Computed values

HSE06 gives substitutional S on the O site (2-fold site) in Sc<sub>2</sub>V<sub>2</sub>O<sub>7</sub> (C2/m) (3.57% S) (remark: doubtful: the cell isn't fully relaxed) a computed width of the largest electronic gap close to E<sub>F</sub> of 2.161 eV, a computed energy separation between the highest filled and lowest empty states of 2.161 eV, a net spin magnetization integrated over the cell of 8 Bohr magnetons and a largest on-site spin moment of 1.512 Bohr magnetons. revTPSS predicts that a neutral Pd-site vacancy in LiLuPdGe (F-43m) (32-atom cell) has a computed energy separation between the highest filled and lowest empty states of 0.048 eV. r²SCAN+SOC gives a (100)-oriented surface of Tl<sub>2</sub>ZnF<sub>4</sub> (I4/mmm) (4.1 Å film) an electron affinity χ of 2.26 eV. BEEF-vdW gives a (010)-oriented surface of LiSrAs (Pnma) (11.2 Å film) an electron affinity χ of 2.37 eV. LDA predicts that a (100) slab of MnAl (about 8 Å thick (on the ordered crystal's own axes), with Sn for the outermost Al) has a computed band gap of 0.00 eV. PBEsol gives substitutional Cl on the S site (site 3 of 4) in seligmannite CuPbAsS<sub>3</sub> (1 in 12) a net spin magnetization integrated over the cell of 0.961 Bohr magnetons and a largest on-site spin moment of 0.208 Bohr magnetons. HSE06 predicts that Al substituting for Mo in W2TiMoTe8 (P1) (1 in 4) has an electronic density of states near the Fermi level (within about 0.4 eV) of 0.274 states/eV per atom. TM predicts that substitutional Sn on the Al site (next to 7 Ag and 5 Al) in Ag<sub>5</sub>Al<sub>7</sub> (P2/m) (1 in 14) has an electronic density of states near the Fermi level (within about 0.4 eV) of 0.331 states/eV per atom. r2SCAN gives substitutional As on the Si site (site 4 of 5) in ordered WGe<sub>0.25</sub>Si<sub>1.75</sub> (P4mm) (1 in 28) an electronic density of states near the Fermi level (within about 0.4 eV) of 0.126 states/eV per atom. SG4 gives a neutral Ga-site vacancy in Zr<sub>4</sub>Ru<sub>5</sub>Ga (P4/mmm) (40-atom cell) an electronic density of states near the Fermi level (within about 0.4 eV) of 0.420 states/eV per atom. r2SCAN predicts that a (010)-oriented surface of Mg<sub>5</sub>CdS<sub>6</sub> (C2/m) (5.5 Å film) has a surface energy of 1.16 J/m2. r2SCAN gives a (110)-oriented surface of Hf<sub>2</sub>Se<sub>3</sub> (P2<sub>1</sub>/m) (12.7 Å film) an electronic density of states near the Fermi level (within about 0.2 eV) of 0.356 states/eV per atom. r²SCAN+SOC predicts that the (10-11) surface of Ru4Ir (R-3m) (4.6 Å film) has a computed band gap of 0.00 eV. r²SCAN+D3(BJ) gives a (11-20)-oriented surface of LiBa<sub>2</sub>CuP<sub>2</sub> (P-6m2) (4.3 Å film) an electron affinity χ of 1.40 eV. PBEsol predicts that D022 NbAl<sub>3</sub> has an electronic density of states near the Fermi level (within about 0.4 eV) of 0.172 states/eV per atom. r2SCAN gives the (11-20) surface of La2PdCuGe2 (P-6m2) (8.6 Å film) a surface energy of 1.30 J/m2. WC predicts that a (100)-oriented surface of TaRhNiCu (I-4m2) (7.6 Å film) has an electronic density of states near the Fermi level (within about 0.2 eV) of 0.856 states/eV per atom. r2SCAN gives a neutral Cd-site vacancy (site 4 of 4) in Cd<sub>7</sub>Se<sub>5</sub>Te<sub>2</sub> (I-4m2) (28-atom cell) an avg. 1NN radial relaxation around the defect (+ outward, − inward) of -0.420 Å and a max. displacement of host atoms of 1.197 Å. r2SCAN gives substitutional P on the S site in SrCuSF (P4/nmm) (1 in 8) (remark: doubtful) a net spin magnetization integrated over the cell of 0.333 Bohr magnetons and a largest on-site spin moment of 0.054 Bohr magnetons. HSE06 predicts that the (001) surface of YRe4Si2 (P42/mnm) (6.2 Å film) has a WF of 4.73 eV. r²SCAN+SOC gives a (100)-oriented surface of TaW<sub>5</sub> (C2/m) (19.0 Å film) a WF of 4.21 eV. HSEsol predicts that Sc<sub>3</sub>PdAl<sub>3</sub>Si<sub>2</sub> (P31m) has an electronic density of states near the Fermi level (within about 0.4 eV) of 0.323 states/eV per atom. In experiments on La2WO6 (Pmn21), the volume is 15.04 Å³/atom (298 K, diffraction). HSE06 gives alpha-La<sub>2</sub>WO<sub>6</sub> a V/N of 15.0 A^3/atom. PBEsol gives substitutional As on the Se site (site 1 of 2) in ScInSe<sub>2</sub> (R3m) (1 in 26) an electronic density of states near the Fermi level (within about 0.4 eV) of 0.091 states/eV per atom. HSE06 predicts that a neutral H-site vacancy (2-fold site) in K<sub>2</sub>AlH<sub>5</sub> (P4/mmm) (32-atom cell) has an avg. 1NN radial relaxation around the defect (+ outward, − inward) of -0.041 Å and a max. displacement of host atoms of 0.055 Å. r2SCAN gives substitutional Al on the Cd site (site 1 of 2) in CdTiO<sub>3</sub> (Pmc2<sub>1</sub>) (1 in 8) an average distance from the dopant site to its 8 nearest neighbors of 2.351 Å and a volume change per atom of -1.429 %. r2SCAN gives Li<sub>2</sub>CuRhO<sub>4</sub> (P2/m) an electronic density of states near the Fermi level (within about 0.4 eV) of 0.341 states/eV per atom, a spin polarization near E<sub>F</sub> of -8.91 % and a largest on-site spin moment of 0.434 Bohr magnetons. optB88-vdW gives substitutional Cs on the Ba site in BaRh<sub>2</sub>Zn<sub>2</sub> (I4/mmm) (1 in 5) (remark: doubtful: it includes the strain energy of another functional's geometry) a substitution energy of 2.65 eV. rVV10 gives a two-dimensional crystal of NbSn<sub>2</sub>S<sub>6</sub> (C2/m) (1 layer) a WF of 5.86 eV. r²SCAN+D3(BJ) predicts that WMoVSe<sub>6</sub> (Cm) has an E<sub>f</sub> of -0.72 eV atom⁻¹. r2SCAN predicts that neutral Y on the Te site (next to 4 Sr and 2 Y) in Sr<sub>4</sub>YTe<sub>5</sub> (I4/m) (30-atom cell) has an avg. 1NN radial relaxation around the defect (+ outward, − inward) of 0.222 Å and a max. displacement of host atoms of 0.224 Å. r2SCAN gives Sn<sub>3</sub>Si<sub>3</sub>C<sub>4</sub>Ge<sub>2</sub> (Cm) a lattice constant a of 6.189 Å, a length of lattice vector b of 10.70 Å and a length of lattice vector c of 6.310 Å.